Computed values

compound & symmetry & method & remark & result & experimental value \\
\hline
cubic Li$_2$Sb & Fm$\bar{3}$m & DFT-r2SCAN & - & atomic volume 23 A^3/atom & Li2Sb (P-62c): volume = 19.83 Å³/atom (diffraction) \\
monoclinic Bi$_2$AuGeSe$_5$ & P2/m & DFT-HSE06 & - & computed direct band gap 0.94 eV & - \\
triclinic Mg$_5$CdTe$_2$O$_{12}$ & P1 & DFT-r2SCAN & - & ΔH$_f$ -2.2 eV/atom & - \\
CoRhAl2 & Fm-3m & DFT-PBEsol & - & ρ(300 K) 4 μΩ cm & - \\
Ta2V3Ga & Cm & DFT-r2SCAN & - & ρ$_{calc}$ 10.76 g/cm3; cohesive energy of the solid 5.67 eV/atom; density of states at the Fermi energy 0.778 per eV per atom & - \\
SrPd2As2 & P4/mmm & r²SCAN+rVV10 & - & computed electronic band gap 0.0 eV & SrPd2As2 (ThCr2Si2 type, collapsed tetragonal, I4/mmm): band gap = 0 eV (a metal, no gap) \\
monoclinic Ge(SeO$_3$)$_2$ & P2$_1$/c & DFT-r2SCAN & without LO-TO splitting & ω$_{max}$(Γ) 856 cm-1 & - \\
rhombohedral Cs$_4$BrF$_2$ & R$\bar{3}$m & r²SCAN+rVV10 & - & smallest principal plasma frequency ħω_p 0.05 eV; flat-surface absorptance averaged over the solar spectrum 84 %; plasmonic figure of merit −ε′/ε″ at 1550 nm 0.00; reflectivity at 1550 nm 56 %; reflectance contrast between polarisations at 1550 nm 62 points & - \\